Simulation summary

| Formula | Symmetry | Case | measured | Theory | Remark | Result |
|---|---|---|---|---|---|---|
| Ge3C2S2 | P3 | neutral C interstitial, 28-atom cell | - | BLYP | doubtful: the cells may differ in a second way, such as a distortion that only some of them made, so their differences needn't come from the stated change | DOS near EF (about ±0.4 eV) 0.007 states/eV per atom |
| Al3As2Sb | P3m1 | (11-20) surface, 8.3 Å film | - | PBE | - | electron affinity χ 4.03 eV |
| rhombohedral Bi2MnTe4 | R-3m, rhombohedral | - | volume = 31.69 Å³/atom (diffraction) | CHGNet 0.3.0+D3(BJ) (machine-learned potential) | - | average volume per atom 30.2 Å3/atom |
| 2H-molybdenum diselenide | - | bismuth substituting for molybdenum, 1-in-8 replacement | - | rev-vdW-DF2 | - | ΔE_sub 5.10 eV |
| HfZr3O8 | I-42m | - | - | MACE-MPA-0 (machine-learned potential) | - | formation enthalpy -3.54 eV/atom |
| orthorhombic Ga2PSb | Pmn21, orthorhombic | (110) slab, 10.7 Å thick layer | - | PBE | - | theoretical minimum direct band gap 0.943 eV |
| Ti2TaNi2PdGe3 | Amm2 | - | - | PET-OMat-S (machine-learned potential) | - | aggregate shear-wave velocity VS 2.748 km/s; ΘD (elastic) 373.4 K |
| orthorhombic silicon carbide | Cmc21, orthorhombic | boron substituting for carbon (site 1 of 2), (11-20)-oriented, in-plane biaxial strain of +2%, 1 of 16 sites doped | - | PBEsol | - | cell parameter a 3.068 angstrom; cell length b 5.441 angstrom; c-axis length 10.28 angstrom; average of the 4 shortest interatomic distances from the doping site 1.966 angstrom; relative change in mean atomic volume 0.213 % |
| Ta3CN2 | Amm2 | (010) surface, 9.1 Å film | - | PBEsol | - | γ_surf 3.50 J/m² |
| wurtzite cadmium telluride | - | (10-10) slab, 12.1 Å thick layer | CdTe (F-43m): ionisation energy = 5.9 eV (photoemission threshold) | WC | - | E_vac − E_VBM 5.35 eV |
| rhombohedral Zn2MgO3 | R3, rhombohedral | neutral magnesium-site vacancy (site 1 of 2), 24-atom host supercell | Zn2MgO3 (alloy, P63mc): band gap = 3.99 eV (film, optical transmission) | r2SCAN | - | theoretical largest gap near EF 1.976 eV; theoretical HOMO-LUMO gap 0.000 eV |
| tetragonal ZrHfSi2O8 | I-4m2, tetragonal | - | - | LDA | - | average volume per atom 10.6 Å3/atom |
| trigonal MoTiS2Se2 | P3m1, trigonal | phosphorus substituting for selenium (next to 3 Ti), 1-in-8 replacement | - | r2SCAN+rVV10 | - | DOS near EF (about ±0.4 eV) 0.199 states/eV per atom |
| W3GeSi5 | Fmm2 | neutral O interstitial, 27-atom cell | - | r2SCAN+D3(BJ)-ATM | - | DOS near EF (about ±0.4 eV) 0.166 states/eV per atom |
| trigonal AlGaN2 | P3m1, trigonal | (11-20) slab, 6.3 Å thick layer | - | LDA | doubtful: it includes the strain energy of another functional's geometry | γ_surf 2.18 J/m² |
| hexagonal Al3BN4 | P-6m2, hexagonal | - | - | rVV10 | - | crystallographic density Dx 2.456 g cm⁻³; average nearest-neighbor distance ⟨dNN⟩ 1.746 angstrom; cell parameter a 3.024 angstrom; c-axis length 12.62 angstrom; mean bond length at the B site for 3-fold coordination 1.746 angstrom; mean bond length at the Al site for 3-fold coordination 1.746 angstrom |
| B1 cesium chloride | - | neutral interstitial chlorine, in the cesium-rich limit, using a cell of 32 atoms | - | PBEsol | - | defect formation enthalpy ΔHf 5.34 eV |
| rhombohedral antimony(III) sulfide | R-3m, rhombohedral | nanosheet, number of layers: 1 | - | PBE+D3(BJ) | - | electron affinity χ 5.07 eV |
| monoclinic titanium tetrabromide | C2/c, monoclinic | - | - | PBE+D3(BJ) | - | cell parameter a 12.26 angstrom; cell length b 7.527 angstrom; c-axis length 6.297 angstrom; conventional unit-cell parameter β 90.55 ° |
| rhombohedral ScSbSe2Te | R3m, rhombohedral | nanosheet, number of layers: 1 | - | PBE+D3(BJ) | doubtful | electron affinity χ 4.00 eV |
| trigonal WMoSSe3 | P3m1, trigonal | neutral selenium-site vacancy (site 3 of 3), pure-element reservoirs, 24-atom supercell | - | optB88-vdW | doubtful: it includes the strain energy of another functional's geometry | defect formation enthalpy ΔHf 2.53 eV |
| monoclinic BiAlCo2 | P21, monoclinic | (001) slab, 15.0 Å thick layer | - | PBE | - | DOS near EF (about ±0.2 eV) 1.450 states/eV per atom |
| Al3Ga2P5 | I-4m2 | - | - | PBE | - | formation enthalpy -0.55 eV/atom |
| monoclinic Ni4Si3Ge | Pm, monoclinic | zinc substituting for silicon (next to 2 Ge and 6 Ni), 8.33% Zn doping | - | LAK | - | DOS near EF (about ±0.4 eV) 0.257 states/eV per atom |